Benchmark for α-BiI (C2/m)

### Band gap
| source | value | notes |
|---|---|---|
| r2SCAN+D3(BJ) | 0.91 eV | calculated |
| optB88-vdW | 0.63 eV | calculated |
| r2SCAN+D4 | 0.98 eV | calculated |
| LDA (VWN) | 0.48 eV | calculated |
| HSE06 hybrid DFT | 1.17 eV | calculated |
| rev-vdW-DF2 | 0.53 eV | calculated |
| PBE+D3(BJ) | 0.53 eV | calculated |
| HSE06+D3 | 1.08 eV | calculated |
| r2SCAN+rVV10 | 0.91 eV | calculated |
| DFT-LDA | 0.45 eV | calculated |
| HSE06@PBE | 0.95 eV | calculated |
| expt. | 0.17 eV | roughly, a direct gap, at 80 K, by angle-resolved photoemission, on a single crystal |

### Volume
| source | value | notes |
|---|---|---|
| rev-vdW-DF2 | 40.2 Å³/atom | calculated |
| r2SCAN+D3(BJ) | 40.69 Å³/atom | calculated |
| HSE06+D3 | 37.54 Å³/atom | calculated |
| DFT-LDA | 37.92 Å³/atom | calculated |
| PBE+D3(BJ) | 39.1 Å³/atom | calculated |
| r2SCAN+rVV10 | 40.25 Å³/atom | calculated |
| r2SCAN+D4 | 41.31 Å³/atom | calculated |
| expt. | 39.31 Å³/atom | diffraction |